Simulation summary

## Ag₃Br₅Na₂ in C2/m
GW (G0W0@r²SCAN) results
computed minimum direct band gap: 3.290 eV

## MgSe₄Zn₃ in P3m1, fixed MgZn₃S₄ cell
HSE06 hybrid DFT results
computed minimum direct band gap: 3.259 eV

## Ba₂MgO₆Se in Fm3̄m
GW (G0W0@r²SCAN) results
computed minimum direct band gap: 3.371 eV

## MgTe (magnesium telluride) in R3̄m, uniaxial strain ε = +1% along [112̄0]
DSH results
computed minimum direct band gap: 3.631 eV
experimental value: unstrained MgTe (F-43m): band gap 3.5 eV (quoted in the Experimental column of Table 1)

## InN₂Sc in R3̄m
HSE06 hybrid DFT results
computed minimum direct band gap: 2.665 eV

## Br₆InK₂Tl₃ in C2
DD-RSH-CAM+SOC results
computed minimum direct band gap: 3.838 eV

## Ba4PTe2I in I4/mmm
HSE06 hybrid DFT results
computed minimum direct band gap: 1.545 eV

## SrO₂ (strontium peroxide) in Immm, pressure: 7.5 GPa
r2SCAN meta-GGA results
computed minimum direct band gap: 2.798 eV

## Al₃GaN₄ in R3m
PBE0-1/3 results
computed minimum direct band gap: 5.884 eV
experimental value: Al0.75Ga0.25N (alloy, wurtzite, P63mc): band gap 5.25 eV (film, 300 K, deep-UV photoluminescence)

## rhombohedral lanthanum aluminate in R3̄c, uniaxial strain ε = +1.6% along [0001]
HSE06 hybrid DFT results
computed minimum direct band gap: 5.351 eV
experimental value: unstrained LaAlO3 (perovskite, R-3c): band gap 5.6 eV

## CsP₂RbZn₂ in P3̄m1
DFT (PBEsol) results
computed minimum direct band gap: 0.740 eV

## GaLaSe₂ in P2₁
HISS+SOC results
computed minimum direct band gap: 1.507 eV
Hill-averaged shear modulus GH: 36.48 GPa
modulus of elasticity (Hill average): 90.03 GPa
νH: 0.234
aggregate compressional wave velocity VP: 4.157 km/s
transverse sound velocity vt of the polycrystalline aggregate: 2.450 km/s